Computed values

- Dy$_3$Co$_2$In$_2$ (Cmmm), (010) face: r²SCAN (remark: on the Dy side of (010), nearest to Dy) barrier to splitting gaseous H2 in r2SCAN 0.018 eV
- CuZn$_2$GaS$_4$ (I$\bar{4}$2m): r²SCAN+rVV10 theoretical band gap 1.78 eV
- orthorhombic perovskite potassium niobate, (100) face: the study of adsorption in HSE06 (starting from r²SCAN's structures) adsorption energy of OH by HSE06 1.50 eV
- TiCo5 (Cmmm): r²SCAN volume 11.4 Å³ per atom
- NiAs-type titanium arsenide, (10$\bar{1}$2) face: PBEsol surface energy 1.57 J/m²
- RbNa$_2$NbO$_4$ (P2$_1$/m): r²SCAN hole self-trapping energy 0.83 eV, depth of the self-trapped hole's level 2.24 eV, depth of the level of a hole self-trapped on O 2.24 eV
- Ta2V3Os (P63/mmc), (20-21) surface: r²SCAN surface energy 3.29 J/m²
- ZnNiP$_2$O$_7$ (P2$_1$/c): r²SCAN+U bulk modulus 131 GPa
- Fe$_3$Ni$_6$Zn (P2$_1$/m), (113) face: RPBE adsorption energy of H by RPBE -0.515 eV, adsorption energy of CO by RPBE -1.60 eV, adsorption energy of H less that of CO by RPBE 1.09 eV
- ZnAlAsSe (Pmn2$_1$): derived from a search for surface states (r²SCAN) share of the crystal's semilocal gap that the face keeps 99 %
- BaAuGa (P2$_1$3), (110) face: r²SCAN surface energy 0.73 J/m²
- Ga3AlP4 (I-42m), interstitial Cl: r²SCAN, against HSE06's band edges defect's donor level, below the conduction-band bottom 0.84 eV, defect's acceptor level, above the valence-band top 1.45 eV, defect's deepest level, from the nearer band edge 0.84 eV
- KLi$_2$PS$_4$ (I$\bar{4}$2m): r²SCAN+rVV10 net moment 0.00 μB per atom
- Si (silicon): HSE06 theoretical least direct gap 3.31 eV, density 2.32 g/cm³, energy above competing phases 0 meV/atom [lab value: smallest direct gap = 3.4 eV (diamond, approximate), density = 2.33 g/cm³ (diamond type)]
- Mn$_2$Ga$_5$ (P4/mbm), (110) face: r²SCAN surface energy 1.08 J/m²
- ZnInAlO$_4$ (R3m): r²SCAN net moment 0.00 μB per atom
- SrRh$_6$B$_4$ (P6/mmm): r²SCAN density 8.04 g/cm³, energy above competing phases 57 meV/atom, cohesive energy 5.85 eV/atom, states at Fermi level 0.28 per eV per atom
- Zn$_3$TeSe$_2$ (Imm2): r²SCAN+rVV10 net moment 0.00 μB per atom
- In$_5$As$_3$S$_3$ (Pmm2): r²SCAN+rVV10 energy of the cheapest swap of two unlike atoms 2.91 eV
- La$_3$Ru$_2$Sn$_3$ (Cmcm): r²SCAN energy of formation -0.59 eV per atom
- TlAl$_{15}$As$_{16}$S$_{48}$ (Cm): HSE06 theoretical band gap with spin-orbit coupling 1.73 eV
- Te$_2$O$_3$F$_2$ (P$\bar{1}$), (001) face: r²SCAN+D4 surface energy 0.26 J/m²
- Sr3Al2O6 (I4/mmm), site: Sr1: an estimate of Ce³⁺'s light (r²SCAN+U ΔSCF and a learned potential's force constants, scaled to measurement) estimated energy of Ce³⁺'s 5d-4f emission 1.63 eV
- Li2MgGeTe4 (I-4): r²SCAN+rVV10 energy of formation -0.70 eV per atom
- YSn2 (Cmcm): PBEsol energy of formation -0.69 eV per atom [lab value: formation enthalpy = -194.5 kJ/mol (direct isoperibol calorimetry)]
- Ti$_2$CN (P4/mmm), Hf in dilute solid solution: r²SCAN heat of solution of Hf -1.93 eV, heat of solution of Hf at saturation 0.30 eV, change of volume by one atom of Hf 5.1 Å³
- BaGa$_2$B$_2$O$_7$ (Cmcm): HSE06 volume 12.5 Å³ per atom [lab value: volume = 12.36 Å³/atom (diffraction)]
- Nd$_5$Ir$_2$Pb (I4/mcm), (101) face: r²SCAN work function 2.67 eV
- FePd$_5$As (P4/mmm), (001) face: r²SCAN adsorption energy of H by r2SCAN -0.49 eV, adsorption energy of CO by r2SCAN -1.451 eV, adsorption energy of H less that of CO by r2SCAN 0.96 eV
- Sc$_4$HfN$_4$ (I4/m): r²SCAN+rVV10 shear modulus 130 GPa, Young's modulus 315 GPa
- Cd$_4$BeTe$_5$ (I$\bar{4}$), (210) face: r²SCAN ionization potential 5.53 eV
- Sr$_2$CuSn$_3$ (Fmmm): r²SCAN density 5.55 g/cm³, energy above competing phases 11 meV/atom, cohesive energy 3.44 eV/atom, states at Fermi level 0.20 per eV per atom